Simulation summary

In3GaPAs3 (P3m1, trigonal), +1.5% biaxial strain in the (0001) plane by DFT (LDA) => elastic strain energy 4.471 meV/atom, average of the two in-plane principal stresses (tension taken as positive) 2.005 GPa
PbZn3SSe3 (P3m1, trigonal) by DFT-PBEsol => heat of formation -0.5 eV atom⁻¹
Pb5GeO8 (P-1, triclinic) by r2SCAN+rVV10 => cell length a 5.229 Å, lattice constant b 5.457 Å, c lattice constant 8.023 Å, volumetric mass density 9.212 g cm⁻³, mean distance to the closest neighbouring atom 2.043 Å, shortest Pb–X distance (X in the first shell) 2.123 Å
36H-SiC, +1.5% uniaxial strain along [0001] by DFT (r2SCAN) => elastic strain energy 4.025 meV/atom, uniaxial stress σ (positive in tension) 8.249 GPa
CoAg (P21/m, monoclinic) by DFT-PBEsol => mean bond length between the Co site and its 12 nearest neighbours 2.705 Å
Ca2CdTe3 (Immm, orthorhombic) by DFT (LDA) => incompressibility 52 GPa
ZrRu3N4 (Cmmm) by hybrid DFT (HSE06) => calculated VBM–CBM gap 0.0 eV
PbSnTe2 (P4/mmm), -2.25% biaxial strain in the (001) plane, other dimensions held by DFT-PBEsol => calculated VBM–CBM gap 0.0 eV
Pb3S2Te (Immm, orthorhombic) by DFT-PBEsol => heat of formation -0.5 eV atom⁻¹
K2ZrTiO6 (Cm, monoclinic), -0.8% uniaxial strain along [100] by GW (G0W0 from r2SCAN) => calculated E_g^dir 4.651 eV
CsMg4SbAs2 (P4/mmm), -1% biaxial strain in the (100) plane by DFT (r2SCAN) => directionally averaged hole effective mass (harmonic mean) 1.337 mₑ, elastic strain energy 1.262 meV/atom, average of the two in-plane principal stresses (tension taken as positive) -0.680 GPa
Zn2Ga3AlO8 (R-3m) by revTPSS => effective mass of electrons 0.25 mₑ
Sc6WO12 (R-3) by MACE-MPA-0 (machine-learned potential) => cell volume per atom 12 Å³/atom; vs measured: volume = 11.66 Å³/atom (diffraction)
Sn2V2SSe7 (P3m1, trigonal) by rev-vdW-DF2 => total magnetic moment per atom 0.1 μB per atom
Ba2LaTaO6 (C2/m), +1% uniaxial strain along [100], other dimensions held by DFT (r2SCAN) (remark: doubtful) => effective mass of electrons 0.76 mₑ
K7In5Sb4O16 (P2) by hybrid DFT (HSE06) (remark: doubtful) => directionally averaged hole effective mass (harmonic mean) 1.025 mₑ
ScSb (P4/mmm, tetragonal) by hybrid DFT (HSE06) (remark: doubtful: it relaxed to a cell whose proportions differ from the given one's by over 8%) => cell volume per atom 24 Å³/atom; vs measured: ScSb (Fm-3m): volume = 25.05 Å³/atom (diffraction)
Rb2NaCoH6 (P-3m1, trigonal), +3.6% shear strain between [0001] and [1-100] by PBEsol+DMFT => largest paramagnetic-state d-shell local moment at long times 0.023 Bohr magnetons, largest unscreened (instantaneous) d-shell local moment 1.180 Bohr magnetons
SrPdSb2O6 (R3, rhombohedral) by DFT-PBEsol (remark: doubtful) => directionally averaged hole effective mass (harmonic mean) 5.487 mₑ
La3Ni2N3P2 (I4/mmm) by MACE-MPA-0 (machine-learned potential) => wavenumber of the lowest-lying optical phonon at the Brillouin zone centre (negative if imaginary) 19.29 cm-1
α-Ti3AlC2, +1.5% shear strain between [1-100] and [0001] by HSE03 => calculated VBM–CBM gap 0.0 eV; vs measured: unstrained Ti3AlC2 (MAX phase, P63/mmc): band gap = 0 eV (a metal, no gap)
FePt4PdAs (P4/mmm, tetragonal), on the lattice of FePt4PdP by DFT (r2SCAN) => total magnetic moment per atom 0.0 μB per atom
Mg5CoS6 (C2/m) by DFT (r2SCAN) => mean bond length between the Co site and its 6 nearest neighbours 2.522 Å
Si2H2Cl4 (P21/c, monoclinic) by r2SCAN+D3(BJ) (remark: doubtful) => effective mass of electrons 1.84 mₑ